DFT results

trigonal InGa₂BN₄ (P3m1)
functional: HSE06@PBE
theoretical band gap: 1.8 eV

tetragonal KGdIr₂S₆ (P4/mmm)
functional: PW91+U
theoretical band gap: 0.0 eV

GaP (R-3m), +2% biaxial strain in the (11-20) plane
functional: r²SCAN+D4
theoretical band gap: 0.8 eV
experiment: unstrained GaP (zincblende, F-43m): band gap = 2.27 eV (300 K, indirect)

tetragonal HgZnSiSe₄ (I-4)
functional: HSE06
theoretical band gap: 2.1 eV

orthorhombic GeTiO₄ (Pmmm), in the GeSiO₄ lattice
functional: HSE06
theoretical band gap: 3.6 eV

chalcopyrite MgSnP₂
functional: HSE06@PBE
theoretical band gap: 1.9 eV

NaLiCu2S2 (Immm)
functional: r2SCAN
theoretical band gap: 1.9 eV

orthorhombic Zr₂PtNi (Amm2), -1.5% isotropic strain within the (001) plane
functional: PBEsol
theoretical band gap: 0.0 eV

hexagonal Y₂InGaO₆ (P-6m2), at 12 gigapascals
functional: MS2
theoretical band gap: 3.0 eV

cubic BaCl2 (Fm-3m), +0.5% uniaxial strain along [001]
functional: GW (G₀W₀@PBE)
theoretical band gap: 7.8 eV

GeZr2O6 (Immm)
functional: HSE06@PBE
theoretical band gap: 2.4 eV

orthorhombic NbMoCSi (Pmm2)
functional: AM05
theoretical band gap: 0.0 eV

InGaAlSb3 (Imm2), +1% uniaxial strain along [001]
functional: mBJ
theoretical band gap: 0.9 eV

rhombohedral ZnGeN₂ (R3m), [11-20]–[1-100] shear strain: +0.75%
functional: revPBE+D3(BJ)
theoretical band gap: 0.0 eV
experiment: unstrained ZnGeN2 (Pna21): band gap = 3.2 eV

orthorhombic AlB₇P₈ (Pmm2)
functional: HSE03
theoretical band gap: 0.7 eV

4H-ZnS, +3.6% isotropic strain within the (0001) plane
functional: LDA
theoretical band gap: 2.0 eV
experiment: unstrained ZnS (4H, P63mc): band gap = 3.85 eV

cubic Ga₄AsP₃ (P-43m), -2.4% [110] uniaxial strain
functional: HSE06@PBE
theoretical band gap: 1.8 eV
experiment: GaP0.75As0.25 (alloy, F-43m): band gap = 2.12 eV (300 K, indirect, single-crystal epitaxial film, optical measurement)

trigonal TiO₂ (P3₁21), uniaxial strain ∥ [11-20]: +1%, transverse dimensions constant
functional: PBE0
theoretical band gap: 5.8 eV
experiment: unstrained TiO2 (anatase, I41/amd): band gap = 3.2 eV

MoVS4 (P-6m2), -1.6% biaxial strain in the (0001) plane
functional: PBE+D3(BJ)
theoretical band gap: 0.0 eV

Cs2PdC2 (P-3m1), at 1 GPa
functional: HSE06@PBE
theoretical band gap: 2.8 eV

hexagonal Si₂GeC (P6₃mc)
functional: LDA
theoretical band gap: 0.0 eV

orthorhombic Cd₂Zn₆SeS₅Te₂ (Cmm2), -1% isotropic strain within the (001) plane
functional: HSE06@PBE
theoretical band gap: 1.6 eV

rhombohedral In₂Ga₃N₅ (R3m)
functional: PBEsol
theoretical band gap: 0.2 eV
experiment: In2Ga3N5 (alloy, P63mc): band gap = 2.05 eV (film, optical transmission)

NbO₂, two-dimensional structure
functional: MS2
theoretical band gap: 0.0 eV

rhombohedral SiC₃ (R3m), -0.75% isotropic strain within the (0001) plane
functional: PBE0@PBE
theoretical band gap: 2.9 eV

hexagonal HfNb₃ (P-6m2)
functional: PBEsol
theoretical band gap: 0.0 eV

orthorhombic BaSrZr₂O₆ (Pmm2)
functional: GW (G₀W₀@PBE)
theoretical band gap: 4.7 eV

cubic AlSb (Pa-3)
functional: r²SCAN+D3(BJ)
theoretical band gap: 0.3 eV
experiment: AlSb (F-43m): band gap = 1.6 eV (300 K)

alpha-GeSe, +2% isotropic strain within the (100) plane
functional: HSE06@PBE
theoretical band gap: 1.5 eV
experiment: unstrained GeSe (Pnma): band gap = 1.13 eV (single crystal, room-temperature absorption)

rhombohedral ScGaAlInO₆ (R3), -0.75% [0001] uniaxial strain
functional: HSE06
theoretical band gap: 5.1 eV

tetragonal AlInMnNi (P4/mmm), +3% isotropic strain within the (001) plane
functional: LDA
theoretical band gap: 0.0 eV

cubic Si₅Ge₃ (P-43m), at 2 gigapascals
functional: PBEsol
theoretical band gap: 0.3 eV